Calculated properties

According to r²SCAN, AgCd2GaTe4 (space group I-42m) has a calculated smallest direct gap of 0.935 eV. According to HSE06, AlIn3N3Sb (space group Cm) (remark: doubtful) has a calculated smallest direct gap of 0.433 eV. According to TASK, ilmenite-type zinc metatitanate has a calculated smallest direct gap of 3.976 eV. When it is measured, the band gap is 3.06 eV. At the MN15-L level, Ba2MgCaSe4 (space group P2/m) shows a calculated smallest direct gap of 2.057 eV. At the r²SCAN+rVV10 level, HfS6Sn2 (space group P-3m1) (at the lattice parameters of HfSn2Se6) shows a calculated smallest direct gap of 1.905 eV. According to GGA-PBEsol, CaGeN2 (space group I-42d) has a calculated smallest direct gap of 2.774 eV. According to HSE06, 3R-molybdenum ditelluride ((0001) biaxial strain, ε_∥ = +3%, ε_⊥ = 0) has a calculated smallest direct gap of 1.210 eV. In experiments on MoTe2 (P63/mmc), the smallest direct gap is 1.06 eV (roughly, as the A exciton's energy, at an unstated temperature, by spectroscopic ellipsometry, on exfoliated multilayer flakes). According to DD-RSH-CAM, BaIO6Rh (space group P312) has a calculated smallest direct gap of 5.334 eV. At the DSH level, palmierite-type Ba3Nb2O8 (-2% (10-10) biaxial strain) shows a calculated smallest direct gap of 7.735 eV. At the HSE06 level, Al2B3N5 (space group I-4m2) (+2% biaxial strain in the (100) plane) shows a calculated smallest direct gap of 4.511 eV, an energy relative to the unstrained cell of 13.88 meV/atom and a mean in-plane stress, positive in tension of 14.66 GPa. At the r²SCAN50 level, AsScSe3 (space group P21/m) shows a calculated smallest direct gap of 2.930 eV. At the r²SCAN0+SOC level, Mg7S3SeTe3 (space group R3m) shows a calculated smallest direct gap of 2.862 eV. At the GW (G0W0@PBE) level, bismuth sulfobromide (space group P21/m) ((100) biaxial strain, ε_∥ = +1.6%, ε_⊥ = 0) shows a calculated smallest direct gap of 2.715 eV. Measurements on BiSBr (Pnma) find a smallest direct gap of 2.03 eV (film, photothermal deflection spectroscopy). According to PBE0, As4GaIn4Sb (space group I-4m2) has a calculated smallest direct gap of 0.715 eV. According to DD-r²SCANH, RbLi2InBr5Cl (space group P1) has a calculated smallest direct gap of 5.989 eV. At the HSE06 level, I5Li2Na3 (space group Imm2) shows a calculated smallest direct gap of 4.358 eV.